First-principles data

compound  space group  functional  volume [Å³ per atom]  experimental value
tetragonal LaCeOs2P2O2  P4mm  DFT (r2SCAN)  16.9  -
tetragonal Sr-Rh-Pt-Ga compound SrRhPtGa2  P4/nmm  DFT (r2SCAN)  19.4  -
hexagonal Co-Ta-Ga compound Co2TaGa  P63/mmc  DFT (r2SCAN)  13.5  Co2TaGa (Fm-3m): volume = 12.99 Å³/atom (diffraction)
tetragonal Ba-Au-Zn-Ga compound Ba2AuZn3Ga4  P-4m2  DFT (r2SCAN)  22.2  -
PbCu4(AsO4)3  P-1  r2SCAN+U  12.5  -
HoBr3  C2/m  r2SCAN+rVV10  33.8  -
rhombohedral KCa2AtO6  R3  DFT (r2SCAN)  15.8  -
monoclinic KGe2Cl6  C2/m  r2SCAN+rVV10  28.4  -